Task: estimate the PBEsol result for trigonal Zr<sub>3</sub>C<sub>2</sub> in P-3m1, #164.
Answer: frequency of the lowest Γ-point optical mode (negative values denote imaginary frequencies) 124.6 cm⁻¹, basal-plane ρ<sub>e</sub>-ph at 300 K 23.46 μΩ·cm, phonon-limited resistivity along the c axis at 300 K 63.29 μΩ·cm, λ<sub>ep</sub> 0.387 and electron mean free path at 300 K 7.292 nm

Q: What does MACE-MPA-0+D3(BJ) (machine-learned potential) give for CaO?
A: The mean atomic volume is 14 Å^3/atom.
In experiments on it, the volume is 13.92 Å³/atom (298 K, diffraction).

Q: What does r2SCAN give for hexagonal RbSrCO<sub>3</sub>F in P-6m2, #187?
A: The E<sub>f</sub> is -2.6 eV/atom.

Q: What does r2SCAN give for SnZnSeTe in Pm (remark: without LO-TO splitting)?
A: The highest-frequency Γ mode without LO–TO splitting is 235 cm⁻¹.

Q: What does PET-OMAD-S (machine-learned potential) give for tetragonal CaCrO<sub>4</sub> in I4<sub>1</sub>/amd, #141?
A: The elastic constant C<sub>44</sub> is 32.39 GPa, the VRH Poisson's ratio is 0.316, the longitudinal sound velocity v<sub>l</sub> (polycrystalline) is 6.042 km s⁻¹, the polycrystalline transverse sound velocity is 3.132 km s⁻¹ and the θ<sub>D</sub> from the mean sound velocity is 438.6 K.

Q: What does HSE06 give for tetragonal NbMoVCrC<sub>2</sub> in P4mm, #99?
A: The elastic constant C<sub>33</sub> is 528.4 GPa, the elastic constant C<sub>44</sub> is 155.2 GPa, the VRH Poisson's ratio is 0.243, the longitudinal sound velocity v<sub>l</sub> (polycrystalline) is 8.252 km s⁻¹, the polycrystalline transverse sound velocity is 4.809 km s⁻¹ and the θ<sub>D</sub> from the mean sound velocity is 708.3 K.

Task: estimate the HSE06 result for trigonal TlGa<sub>4</sub>AlP<sub>6</sub> in P3m1, #156.
Answer: elastic constant C<sub>13</sub> 40.03 GPa, elastic constant C<sub>33</sub> 171.7 GPa, elastic constant C<sub>44</sub> 43.88 GPa, VRH Poisson's ratio 0.247, longitudinal sound velocity v<sub>l</sub> (polycrystalline) 5.750 km s⁻¹ and polycrystalline transverse sound velocity 3.331 km s⁻¹

Task: estimate the HSE06 result for NbNi3Al4 in Pm (remark: without LO-TO splitting).
Answer: highest-frequency Γ mode without LO–TO splitting 424 cm⁻¹